DFT results

[r2SCAN+U] Ag2CoFeO4 (R-3m): formation energy from the elements = -1.03 eV atom⁻¹
[r2SCAN+rVV10] InMo3Re3Te8 (R3, no. 146): formation energy from the elements = -0.19 eV atom⁻¹
[DFT (r2SCAN)] TaNbC (P3m1, no. 156): formation energy from the elements = -0.64 eV atom⁻¹
[DFT (r2SCAN)] Ta2IrC (R-3m, no. 166): formation energy from the elements = -0.59 eV atom⁻¹
[DFT (r2SCAN)] Sr4YRh5Al20Si10 (P4/m, no. 83): formation energy from the elements = -0.58 eV atom⁻¹
[r2SCAN+rVV10] LiBe5NOF12 (P1, no. 1): formation energy from the elements = -3.02 eV atom⁻¹
[DFT (r2SCAN)] half-Heusler FeTiTe: formation energy from the elements = -0.41 eV atom⁻¹
[r2SCAN+rVV10] kesterite Ag2ZnSnTe4: formation energy from the elements = -0.23 eV atom⁻¹
[DFT (r2SCAN)] Ti6Fe6H (P4/mmm, no. 123): formation energy from the elements = -0.22 eV atom⁻¹
[hybrid DFT (HSE06)] Ba3LaInP4 (P-43n, no. 218): formation energy from the elements = -1.14 eV atom⁻¹
[DFT (r2SCAN)] PtPHS (Pc, no. 7): formation energy from the elements = -0.48 eV atom⁻¹
[DFT (r2SCAN)] Fr2Si4O9 (P-1, no. 2): formation energy from the elements = -2.84 eV atom⁻¹
[r2SCAN+rVV10] (BF3)(PF3) (P212121, no. 19): formation energy from the elements = -2.75 eV atom⁻¹
[r2SCAN+U+rVV10] CuTeCl5 (C2, no. 5): formation energy from the elements = -0.68 eV atom⁻¹
[r2SCAN+rVV10] CsDySb2Te5 (Pnma, no. 62): formation energy from the elements = -0.80 eV atom⁻¹
[DFT (PBEsol)] Ta2Zn3Al14Ge (R-3m): formation energy from the elements = -0.02 eV atom⁻¹
[DFT (r2SCAN)] copper monoselenide (CuSe) (P4/nmm, no. 129): formation energy from the elements = -0.13 eV atom⁻¹; vs expt.: CuSe (α, P63/mmc): formation enthalpy -39.5 kJ/mol, or -0.205 eV/atom (298.15 K, direct synthesis calorimetry)
[DFT (r2SCAN)] CsBaYWO6 (F-43m): formation energy from the elements = -2.92 eV atom⁻¹
[DFT (r2SCAN)] PbP (Pmma, no. 51): formation energy from the elements = -0.02 eV atom⁻¹
[r2SCAN+rVV10] GeSb3O6 (P21, no. 4): formation energy from the elements = -1.44 eV atom⁻¹
[DFT (r2SCAN)] BaGaO3 (P63/mmc, no. 194), non-spin-polarized: formation energy from the elements = -2.12 eV atom⁻¹
[DFT (r2SCAN)] Li5C18As (P-6m2, no. 187): formation energy from the elements = -0.12 eV atom⁻¹
[DFT (r2SCAN)] calcium tellurite (CaTeO3) (Pnma, no. 62): formation energy from the elements = -2.12 eV atom⁻¹; vs expt.: CaTeO3 (phase not stated): formation enthalpy -1123 kJ/mol
[DFT (r2SCAN)] Au2SnS2 (P21/c): formation energy from the elements = -0.14 eV atom⁻¹
[r2SCAN+D4] ZrSi2-type hafnium disilicide: formation energy from the elements = -0.58 eV atom⁻¹
[DFT (PBEsol)] Mo8O15N (P1): formation energy from the elements = -1.91 eV atom⁻¹
[DFT (r2SCAN)] In5O2 (P-3m1): formation energy from the elements = -0.84 eV atom⁻¹
[DFT (r2SCAN)] Ca4AcIr (I4/m): formation energy from the elements = -0.28 eV atom⁻¹
[DFT (r2SCAN)] BeSiSe3 (Cc, no. 9): formation energy from the elements = -0.59 eV atom⁻¹
[DFT (r2SCAN)] Zr2Fe (I4/mcm), no spin: formation energy from the elements = 0.05 eV atom⁻¹
[DFT (r2SCAN)] silicon(IV) selenide (SiSe2) (I-42d, no. 122): formation energy from the elements = -0.51 eV atom⁻¹; vs expt.: SiSe2 (Ibam): formation enthalpy -0.61 eV/atom (298 K, thermochemical tables)
[DFT (r2SCAN)] Cu3Ag3Sn4Si6P12 (R3m): formation energy from the elements = -0.15 eV atom⁻¹